Task: estimate the r²SCAN result for the (120) surface of CaAgAsO4 (Pnma).
Answer: ionization potential (IP) 5.57 eV

Task: estimate the r2SCAN+rVV10 result for tetragonal Ba4Bi2Te (I-42d).
Answer: calculated E_gap 1.19 eV

Q: What does r²SCAN give for hexagonal ThMg35B72 (P6/mmm)?
A: The enthalpy of formation is -0.18 eV per atom.

Task: estimate the r²SCAN result for orthorhombic MgTa2O6 (Pbcn).
Answer: magnetic moment per atom 0.00 Bohr magnetons per atom

Task: estimate the r2SCAN+rVV10 result for BiVMoO7 (P-1).
Answer: modulus of rigidity 41 GPa and E 103 GPa

Q: What does r²SCAN give for monoclinic Mg2FeTi3N6 (P2/m)?
A: The enthalpy of formation is -1.36 eV per atom.

Task: estimate the r²SCAN result for trigonal Al2GeTe(0001) (P3m1).
Answer: surface formation energy 0.03 J m⁻²

Q: What does r2SCAN+U give for Cu6Ge5O14(BO3)F (P1)?
A: The cell volume per atom is 16.7 A^3/atom.

Q: What does r²SCAN give for hexagonal Tb6FeSb2 (P-62m) (remark: 4f moments left out)?
A: The magnetic moment per atom is 0.06 Bohr magnetons per atom.

Task: estimate the HSE06 result for monoclinic Sr9B8O7N12 (Pm).
Answer: calculated direct gap E_g^dir 1.68 eV

Task: estimate the r2SCAN+rVV10 result for monoclinic TiMoN4H2 (Pm).
Answer: enthalpy of formation -0.62 eV per atom

Q: What does r²SCAN give for the (100) surface of Cu16Ta3Nb12WO48 (P2)?
A: The surface formation energy is 0.82 J m⁻².

Q: What does PET-OMat, by classical dynamics give for Mg7Fe2O9 (Fm-3m) (temperature: 1600)?
A: The mean linear thermal expansion coefficient from 300 to 1600 K by molecular dynamics with a universal interatomic potential is 18.4 ppm/K.

Q: What does r2SCAN+rVV10 give for rhombohedral MgHgSeS (R3m)?
A: The cell volume per atom is 25.7 A^3/atom.

Task: estimate the r2SCAN+U+rVV10 result for monoclinic Cu11O12 (C2/m).
Answer: cell volume per atom 10.6 A^3/atom

Task: estimate the r2SCAN+U result for monoclinic Mn2CrSbO6(101) (P21/c).
Answer: ionization potential (IP) 5.51 eV

Task: estimate the r2SCAN+rVV10 result for 1T-TiS2.
Answer: enthalpy of formation -1.51 eV per atom
Experiment gives it a formation enthalpy of -407 kJ/mol (powder, thermochemical tables of Kubaschewski et al.).

Task: estimate the PBE0 result for Ca16BiSi7O31F (Pm).
Answer: magnetic moment per atom 0.00 Bohr magnetons per atom

Task: estimate the r2SCAN+rVV10 result for rhombohedral Cs10Ge4Te3 (R3m).
Answer: magnetic moment per atom 0.00 Bohr magnetons per atom

Q: What does r²SCAN give for orthorhombic Fe3Ir13 (Amm2)?
A: The largest atom-resolved magnetic moment is 3.21 μ_B, the magnetization is 0.00 T, the Fermi-level spin polarization magnitude is 0.00 % and the energy of the lowest non-ferromagnetic order relative to the ferromagnetic state is -85 meV per magnetic atom.

Q: What does G₀W₀@r2SCAN, before the exciton give for monoclinic Ca3Cd2O5 (C2/m)?
A: The calculated G₀W₀ quasiparticle gap (excitonic effects neglected) is 4.10 eV.

Task: estimate the r²SCAN result for hexagonal Ta2Co3Ga (P63/mmc).
Answer: enthalpy of formation -0.21 eV per atom

Q: What does r2SCAN+rVV10 give for orthorhombic CsGdZnSe3 (Cmcm)?
A: The volumetric mass density is 5.46 g/cc, the energy above the lowest-energy combination of other phases is -24 meV/atom and the atomization energy per atom is 4.12 eV per atom.
Experiment gives it a density of 5.439 g/cm³ (orthorhombic, 153 K, X-ray density).

Task: estimate the r²SCAN result for rhombohedral Sr2Al9 (R-3c).
Answer: magnetic moment per atom 0.00 Bohr magnetons per atom